{"compound": "Cd3SnSe4", "space_group": "Pm-3m", "method": "MS-PBEl", "density of states within about 0.4 eV of the Fermi level [states/eV per atom]": 0.155, "energy of mixing from CdSe and SnSe in the Fm-3m structure [meV/atom]": -3.892}
{"compound": "NiSnP", "space_group": "F-43m", "method": "DFT (LDA)", "remark": "doubtful: the cell is unstable against strain in DFT", "elastic constant C11 [GPa]": 172.4, "elastic constant C12 [GPa]": 101.8, "elastic constant C44 [GPa]": -20.78}
{"compound": "zincite (zinc(II) oxide)", "expt.": "thermal conductivity = 60 W/(m K) (ceramic, 298 K, 0.5% porosity), thermal conductivity = 60 W/(m K) (wurtzite, in the basal plane), thermal conductivity = 54 W/(m K) (single crystal, along c, 300 K)", "method": "DFT-PBEsol", "mean lattice thermal conductivity at 300 K [W/(m K)]": 47.97, "lattice thermal conductivity across the c axis at 300 K [W/(m K)]": 46.35, "lattice thermal conductivity along the c axis at 300 K [W/(m K)]": 51.19, "mean lattice thermal conductivity at 300 K with a single isotope of each element [W/(m K)]": 53.06}
{"compound": "BeZn2SeTe2", "space_group": "P63mc", "method": "DFT (r2SCAN)", "volume [Å³ per atom]": 24.6}
{"compound": "wurtzite cadmium sulphide", "system": "+1% axial strain in the [0001] direction", "expt.": "unstrained CdS (P63mc): volume = 25.12 Å³/atom (diffraction)", "method": "SCAN", "volume [Å³ per atom]": 25.2}
{"compound": "Cu5Si (pentacopper silicide)", "space_group": "P-62m", "method": "SOGGA11", "calculated band gap [eV]": 0.00}
{"compound": "Li2CaI4", "space_group": "C2/m", "method": "DFT-PBEsol", "formation energy [eV per atom]": -1.55}
{"compound": "Ga2BNP2", "space_group": "Cm", "method": "DFT (LDA)", "remark": "doubtful: the gap is so narrow that the bands may be inverted", "hole mass (harmonic mean over directions) [m_e]": 0.286}
{"compound": "KTaAs2", "space_group": "I-42d", "system": "+1.6% biaxial strain in (001), no Poisson relaxation", "method": "mTASK", "calculated band gap [eV]": 0.90}
{"compound": "AuCu2PS4", "space_group": "I-42m", "method": "DFT (r2SCAN)", "formation energy [eV per atom]": -0.27}
{"compound": "Ti3NiPd2Ge3", "space_group": "Amm2", "system": "+4.5% uniaxial strain along [100]", "method": "MACE-MPA-0 (machine-learned potential)", "remark": "without LO-TO splitting", "highest zone-center phonon [cm⁻¹]": 259}
{"compound": "In6N2P3As", "space_group": "P3m1", "method": "DFT-PBEsol", "volume [Å³ per atom]": 22.3}
{"compound": "BiSe2 (bismuth diselenide)", "space_group": "Ibam", "method": "DFT (r2SCAN)", "remark": "without LO-TO splitting", "highest zone-center phonon [cm⁻¹]": 158}
{"compound": "Sc2GaAlN4", "space_group": "P4/mmm", "system": "-2.4% (001) biaxial strain", "method": "hybrid DFT (HSE06)", "volume [Å³ per atom]": 9.9}
{"compound": "InGa3P3Sb", "space_group": "Pm", "system": "+4.5% shear strain between [010] and [100]", "method": "hybrid DFT (HSE06)", "calculated band gap [eV]": 0.49}
{"compound": "AgCu2Ga", "space_group": "P4/mmm", "method": "DFT (LDA)", "remark": "doubtful: differences from other cells or methods may come from unequal k-meshes, smearings or other settings", "lowest optical phonon at the zone centre (negative if imaginary) [cm⁻¹]": 97.30}
{"compound": "SrAc2S2H4", "space_group": "I4/mmm", "method": "r2SCAN+D3(BJ)-ATM", "lowest optical phonon at the zone centre (negative if imaginary) [cm⁻¹]": 59.39, "mean electronic relative permittivity": 5.170, "long-wavelength refractive index (mean over directions)": 2.274}
{"compound": "RuAl (ruthenium aluminide)", "space_group": "I41/amd", "expt.": "RuAl (Pm-3m): volume = 13.39 Å³/atom (diffraction)", "method": "DFT-PBEsol", "volume [Å³ per atom]": 13.6}
{"compound": "InGeTe", "space_group": "R-3m", "system": "on the lattice of InSnTe", "method": "r2SCAN+rVV10", "mean distance to the nearest neighbour [Å]": 2.726, "mean distance from the Ge site to its 4 nearest neighbours [Å]": 2.660}
{"compound": "Nb2TaMo", "space_group": "Pmmm", "system": "on the lattice of Nb2WMo", "method": "vdW-DF2", "lowest optical phonon at the zone centre (negative if imaginary) [cm⁻¹]": 142.4}
{"compound": "BaCuYSe3", "space_group": "P21/m", "method": "DFT-PBEsol", "electron effective mass [electron masses]": 0.47}
{"compound": "InB3P2Sb2", "space_group": "P-4m2", "method": "PET-OMat-S (machine-learned potential)", "bulk modulus [GPa]": 91}
{"compound": "Rh6AsP3", "space_group": "Fmm2", "method": "DFT-PBEsol", "formation energy [eV per atom]": -0.67}
{"compound": "In3GaSb4", "space_group": "P-4m2", "method": "DFT-PBEsol", "bulk modulus [GPa]": 44}
{"compound": "rock-salt calcium telluride", "method": "PBEsol on HSE06 bands with spin–orbit coupling", "electron mobility at 300 K (mean over directions) [cm²/(V s)]": 83.10, "electron mobility at 300 K (in the strained plane, on average) [cm²/(V s)]": 83.10, "electron mobility at 300 K (normal to the strained plane) [cm²/(V s)]": 83.10, "hole mobility at 300 K (mean over directions) [cm²/(V s)]": 64.27, "hole mobility at 300 K (in the strained plane, on average) [cm²/(V s)]": 64.27, "hole mobility at 300 K (normal to the strained plane) [cm²/(V s)]": 64.27}
{"compound": "Ti5Pt3", "space_group": "P4/mmm", "method": "hybrid DFT (HSE06)", "density of states within about 0.2 eV of the Fermi level [states/eV per atom]": 0.588}
{"compound": "Pt8NiPd", "space_group": "P4/m", "method": "HSEsol", "calculated band gap [eV]": 0.00}
{"compound": "Nb5Pt3", "space_group": "Cmmm", "method": "HSE03", "calculated band gap [eV]": 0.00}
{"compound": "TaWMo2As4", "space_group": "Amm2", "system": "on the lattice of TaWMo2P4", "method": "DFT-PBEsol", "electron-phonon coupling constant λ": 0.236, "electrons' mean free path at 300 K [nm]": 10.00}
{"compound": "Ga3AlPBi3", "space_group": "Pmm2", "method": "DFT-PBEsol", "lowest optical phonon at the zone centre (negative if imaginary) [cm⁻¹]": 27.81}
{"compound": "KLiRbIrH6", "space_group": "F-43m", "method": "B1WC", "volume [Å³ per atom]": 13.8}
{"compound": "H3SBr", "space_group": "R3m", "system": "+3% axial strain in the [1-100] direction", "method": "optB88-vdW", "remark": "without LO-TO splitting", "highest zone-center phonon [cm⁻¹]": 2176}